Simulation summary

Task: estimate the PBE result for AlFeLa2O6 (space group P4/mmm, No. 123) (remark: doubtful).
Answer: maximum local spin moment 2.094 μ_B

Q: What does PBE give for MnK6Se4 (space group P6_3mc, No. 186) (in the ferromagnetic phase)?
A: The maximum local spin moment is 4.621 μ_B.

Task: estimate the PBE+U result for Ni6Co4LaGd (space group Pmmm, No. 47).
Answer: maximum local spin moment 6.990 μ_B

Q: What does PBE give for Pt3MnO8 (space group C2/m, No. 12)?
A: The maximum local spin moment is 2.691 μ_B.

Q: What does PBE give for NiMo2B (space group I-4, No. 82)?
A: The maximum local spin moment is 0.000 μ_B.

Task: estimate the LDA result for a 2D sheet of VCoS2Br2 (strained +1.5% along both in-plane axes).
Answer: maximum local spin moment 1.510 μ_B, strain energy 2.813 meV/atom and mean in-plane 2D stress (positive = tensile) 1.246 N/m

Task: estimate the PBE+U result for Mn2LiNaO4 (space group Imma, No. 74).
Answer: maximum local spin moment 4.280 μ_B

Task: estimate the PBE+U result for trirutile Ta2NiO6.
Answer: maximum local spin moment 1.800 μ_B
In experiments on it, the ordered moment is 1.93 μB (tri-rutile, for Ni, 2 K, neutron powder diffraction).

Task: estimate the revPBE result for mawbyite (H2PbFe2As2O10).
Answer: maximum local spin moment 3.788 μ_B

Task: estimate the revTPSS result for FeLaO3 (space group R3m, No. 160).
Answer: maximum local spin moment 3.709 μ_B
Experimentally, FeLaO3 (Pnma) has an ordered moment of 4 μB (for Fe, 290 K, neutron powder diffraction).

Task: estimate the PBEsol result for ZnCoO3 (space group R-3, No. 148) (uniaxially strained by -0.5% along [0001]).
Answer: maximum local spin moment 0.656 μ_B, strain energy 0.207 meV/atom and axial stress under uniaxial loading (tensile positive) -0.913 GPa

Q: What does LDA give for Co2GeSi (space group Pmn2_1, No. 31)?
A: The maximum local spin moment is 0.000 μ_B.

Task: estimate the r²SCAN result for Mn3MgRb4F12 (space group Im-3m, No. 229).
Answer: maximum local spin moment 4.620 μ_B

Q: What does PBE+U give for Mn2Ag2O3 (space group P4_32_12, No. 96)?
A: The maximum local spin moment is 4.540 μ_B.

Q: What does PBE+U give for Sn2VLaO7 (space group Cmme, No. 67)?
A: The maximum local spin moment is 1.880 μ_B.

Task: estimate the r²SCAN result for BiLa2FeO6 (space group R-3, No. 148) (uniaxially strained by +1.6% along [1-100]).
Answer: maximum local spin moment 4.089 μ_B, strain energy 1.579 meV/atom and axial stress under uniaxial loading (tensile positive) 2.180 GPa